HSE06 predicts that La2TiN2Se2 in I4/mmm has a theoretical lowest direct band-gap energy E_dir of 0.988 eV. PBEsol gives InSiO3 in P-31m an elastic constant C13 of 75.19 GPa, an elastic constant C33 of 171.1 GPa, an elastic constant C44 of 40.66 GPa, a Poisson's ratio (Voigt–Reuss–Hill average) of 0.308, a longitudinal sound velocity vl (polycrystalline) of 6.498 km/s and a S-wave velocity of the polycrystalline material of 3.421 km/s. SG4 predicts that γ-TeO2 (+2% uniaxial strain parallel to [001]) has a volume per atom of 15.3 Å^3/atom. As measured, unstrained TeO2 (P212121) has a volume of 15.23 Å³/atom (diffraction). HSE06 gives InMo in P4/nmm a density of electronic states g(E) within roughly 0.2 eV on either side of the Fermi level of 0.366 states/eV per atom. HSE06 gives Ir2AuCu21 in P2/m a heat of formation of 0.05 eV/atom. rSCAN gives HfPdAg in I4mm a density of electronic states g(E) within roughly 0.2 eV on either side of the Fermi level of 0.341 states/eV per atom and a mean Fermi speed of 5.705 10⁵ m/s. PBEsol gives Nb2Ru3Mo4 in P-3m1 a volume per atom of 15.2 Å^3/atom. HISS predicts that a 2D form of Hf3TiS8 has a theoretical band gap of 1.99 eV. r2SCAN+D3(BJ) predicts that TiSe3 in Cmcm (+1.2% biaxial strain in the (010) plane) has a length of lattice vector a of 5.373 Å, a cell length b of 18.45 Å, a unit-cell parameter c of 3.591 Å, a mass density of 5.314 g/cm^3, a ⟨dNN⟩ of 2.456 Å and a smallest first-neighbour distance of selenium of 2.317 Å. DD-r2SCANH predicts that SnZrO3 in Amm2 (-0.5% (010) biaxial strain) has a theoretical band gap of 3.33 eV. PBEsol+DMFT predicts that Fe3Ni7 in C2/m has a highest long-lived on-site d-electron moment in the paramagnetic (PM) phase of 2.544 μ_B and a largest instantaneous d-shell magnetic moment of 2.760 μ_B. r2SCAN gives Pb4CdS2Te3 in Cm (at 4 GPa) a length of lattice vector a of 14.21 Å, a cell length b of 4.299 Å, a unit-cell parameter c of 10.53 Å, a mass density of 8.229 g/cm^3, a ⟨dNN⟩ of 2.931 Å and a smallest first-neighbour distance of tellurium of 3.015 Å. PBEsol gives ZnNi5 in Cmmm (+3% uniaxial strain parallel to [100]) a length of lattice vector a of 3.608 Å, a cell length b of 10.37 Å, a unit-cell parameter c of 3.460 Å, a mass density of 9.205 g/cm^3, a ⟨dNN⟩ of 2.428 Å and a smallest first-neighbour distance of nickel of 2.410 Å. rev-vdW-DF2 gives H2Zn2O3 in P-3m1 a mass density of 4.846 g/cm^3, a ⟨dNN⟩ of 1.469 Å, a length of lattice vector a of 3.136 Å, a unit-cell parameter c of 7.271 Å and a Zn-site bond length averaged over the 6 nearest neighbours of 2.141 Å. HSE06 gives Ti5MoRh4 in P4/mmm a density of electronic states g(E) within roughly 0.2 eV on either side of the Fermi level of 0.597 states/eV per atom. SOGGA gives Ga7AlSe5S3 in P3m1 a theoretical band gap of 1.26 eV.